Simulation summary

FeCo2Pd2 in I4/mmm by TPSS → near-Fermi-level density of states (DOS, window half-width ≈ 0.2 eV) 0.775 states/eV per atom, spin polarization near E_F -65.21 %, highest spin moment of any atom 2.721 Bohr magnetons
LiLaV3O8 in No. 143 by PBE+U → mean atomic volume 12.3 Å³ per atom
BaCa2F6 in No. 164, P-3m1-type order, 17% pairs of dissimilar atoms by DFT-PBE → calculated bandgap 6.79 eV
6H-SiC in No. 186 by DFT-HSE06 → calculated minimum direct band gap 4.146 eV; vs experiment: SiC (cubic, F-43m): smallest direct gap 6.0 eV (300 K)
CoPd3GeSi3 in No. 6, at 2 GPa by optB86b-vdW → mean atomic volume 14.2 Å³ per atom
Bi2O2Se in No. 139 by r2SCAN+rVV10 → mean atomic volume 18.3 Å³ per atom; vs experiment: volume 18.49 Å³/atom (diffraction)
TaTiCo6 in No. 123 by PET-OMat-S (machine-learned potential) → bulk modulus B_0 209 GPa
NbMoCN in No. 156, -2.4% equibiaxial strain in (0001) by DFT-PBE → near-Fermi-level density of states (DOS, window half-width ≈ 0.2 eV) 0.249 states/eV per atom, strain energy 26.52 meV atom⁻¹, mean in-plane stress (negative in compression) -17.01 GPa
YSc6InN8 in Cmmm, +3% biaxial strain in the (001) plane by DFT-PBE → a-axis length 6.687 Å, b-axis lattice constant 9.498 Å, unit-cell parameter c 6.407 Å, mass density 4.779 g/cm³, average nearest-neighbor distance ⟨d_NN⟩ 2.298 Å, shortest Sc–neighbor distance in the first coordination shell 2.253 Å
Sn3Ge3N8 in P-6, +1% biaxial strain in the (0001) plane by HSE06@PBE → calculated bandgap 1.58 eV
NaTi2CAs in No. 99, cell parameters taken from NaTi2CP by MACE-MPA-0 (machine-learned potential) (remark: without LO-TO splitting) → highest optical phonon frequency at Γ 483 cm^-1
KPdF3 in Pm-3m by DFT-r2SCAN → mean atomic volume 15.2 Å³ per atom
NaMgSb in P4/nmm by PET-MAD-S 1.6 (machine-learned potential) → G_VRH 22.85 GPa, E_VRH 54.30 GPa, stiffness matrix element C11 65.67 GPa, stiffness matrix element C12 2.94 GPa, stiffness matrix element C13 15.53 GPa, stiffness matrix element C33 62.31 GPa
Ga7PAs5Sb in No. 160 by TPSS (remark: doubtful: it includes the strain energy of another functional's geometry) → enthalpy of formation -0.29 eV atom⁻¹
Al2PSb in No. 160, at 8 GPa by PET-OMat-S (machine-learned potential) → mean atomic volume 22.7 Å³ per atom
Ni4GeSi3 in No. 6, +2.4% (001) biaxial strain, out-of-plane dimension fixed by DFT-PBEsol → calculated bandgap 0.00 eV